DFT results

formula, space group, case, functional, cell volume per atom [Å³ per atom], experiment
AlB2-type yttrium diboride, "P6/mmm, hexagonal", -, PBE, 12.1, volume = 11.98 Å³/atom (diffraction)
B1 strontium selenide, -, -, optB88-vdW, 30.9, volume = 30.23 Å³/atom (diffraction)
wurtzite boron phosphide, -, -, PBEsol, 11.5, BP (F-43m): volume = 11.68 Å³/atom (diffraction)
BN, P-6m2, at 6 GPa, GFN1-xTB (tight binding), 7.7, BN (F-43m) at ambient pressure: volume = 5.91 Å³/atom (diffraction)